Calculated properties

crystal; symmetry; theory; remark; compression modulus [GPa]; expt.
tetragonal Ni12ZnSb3; P4/mmm, no. 123; HSEsol; -; 206; -
HgS; Cmc21; GGA-PBEsol; -; 60; HgS (P3221): bulk modulus = 19.4 GPa (powder, high-pressure X-ray diffraction to 20 GPa)
tetragonal Ca4GeS5; I4, no. 79; PET-OMat-S (machine-learned potential); -; 54; -
tetragonal TaSn2; I4/mcm, no. 140; r²SCAN; -; 110; -
Zr6AlGaP; P-6; HSE; -; 125; -
CaRuPb2O6; P21/c; SevenNet-l3i5 (machine-learned potential); -; 103; -
monoclinic In3Al2PN3As; Pm, no. 6; PET-OMAD-S (machine-learned potential); -; 88; -
orthorhombic Co4Ni3Pt3; Cmmm, no. 65; GGA-PBEsol; doubtful: it relaxed to a cell whose proportions differ from the given one's by over 8%; 244; -
Al2InGaN4; I-4; r²SCAN; -; 188; -
rhombohedral Ba4N2HBr; R-3m, no. 166; GGA-PBEsol; -; 39; -
orthorhombic La2OS2; Cmc21, no. 36; SevenNet-l3i5 (machine-learned potential); -; 71; -
cubic Fe2Rh6B; Fm-3m, no. 225; GGA-PBEsol; -; 247; -
orthorhombic TiNb2C; Pmn21, no. 31; PET-MAD-S 1.6 (machine-learned potential); -; 162; -
hexagonal KLuO2; P63/mmc, no. 194; MACE-MPA-0 (machine-learned potential); -; 86; -
hexagonal CoPdNi2; P-6m2, no. 187; SevenNet-0 (machine-learned potential); -; 195; -
triclinic Zn6SiGe2O12; P1, no. 1; rigid-ion Morse (force field); -; 129; -